First-principles data

formula, symmetry, system, observed, method, remark, result
Nb2GaC MAX phase, P63/mmc, -, -, r²SCAN+D3(BJ)-ATM+SOC, -, calculated band gap 0.0 eV
NbRhSb (niobium rhodium antimonide), F-43m, -, -, PET-OMAD-S (machine-learned potential), -, shear modulus (Hill average) 46.34 GPa; Young's modulus (Hill average) 124.8 GPa; elastic constant C11 195.9 GPa; elastic constant C12 105.6 GPa; elastic constant C44 47.13 GPa; Poisson's ratio (Hill average) 0.347
HfZrNb2V4Ge4, I4mm, -, -, PET-OMat-S (machine-learned potential), -, elastic constant C44 89.19 GPa; Poisson's ratio (Hill average) 0.341; longitudinal speed of sound in a polycrystal 5.425 km/s; transverse speed of sound in a polycrystal 2.667 km/s; elastic Debye temperature 352.5 K
Au3VSe4 (gold vanadium selenide), P-43m, biaxially strained by -0.75% in the (110) plane, -, r²SCAN+rVV10, -, volume 26 Å³ per atom
CoNi2 intermetallic, I4/mmm, biaxially strained by +1% in the (001) plane, -, PBEsol, -, lowest optical phonon at the zone centre (negative if imaginary) 193.9 cm⁻¹
Hf2ZrSe2Te4, P3m1, +1.6% uniaxial strain parallel to [11-20], -, LDA, -, "density of states within about 0.2 eV of the Fermi level 0.286 states/eV per atom; energy relative to the unstrained cell 1.680 meV/atom; uniaxial stress, positive in tension 1.203 GPa"
TaNbWMo3 intermetallic, Pm, -, -, r²SCAN, -, mean distance from the Mo site to its first shell of neighbours 2.939 Å
In2GaAlP4 (indium gallium aluminum phosphide), P3m1, at 8 GPa, "Al0.25Ga0.25In0.5P (alloy, F-43m) at ambient pressure: band gap 2.25 eV (disordered alloy, at direct-indirect crossover composition)", DD-r²SCANH, -, calculated band gap 2.0 eV
bromellite (BeO), -, "(10-10) plane strained biaxially by +2%, remaining dimensions unchanged", -, rMS-RPBEl, -, "energy relative to the unstrained cell 8.418 meV/atom; mean in-plane stress, positive in tension 9.608 GPa"
Ta2Pd intermetallic, I4/mcm, -, -, PBEsol, -, phonon-limited resistivity at 300 K 76 μΩ cm
BaTi2O5 (barium titanium oxide), C2, -, highest zone-centre phonon 881.5 cm⁻¹ (confocal Raman), MACE-MPA-0 (machine-learned potential), without LO-TO splitting, highest zone-center phonon 859 cm⁻¹
Te3SeO8, C2, at 4 GPa, -, HSE06, -, longest distance from Se to its first shell of neighbours 1.679 Å; change in volume -9.237 %
BeMg3S4 (beryllium magnesium sulfide), P-43m, -, -, LDA, -, electron effective mass 0.42 electron masses
Rb2CdFCl3, Immm, -, -, PBEsol, -, formation energy -1.9 eV per atom
scheelite-type CaMoO4, -, -1% uniaxial strain parallel to [001], "unstrained CaMoO4 (I41/a): band gap 3.87 eV (powder, optical band gap)", HSE06, -, calculated band gap 4.9 eV
Rb2LaBiTeS3, Pm, -, -, PBEsol, -, formation energy -1.3 eV per atom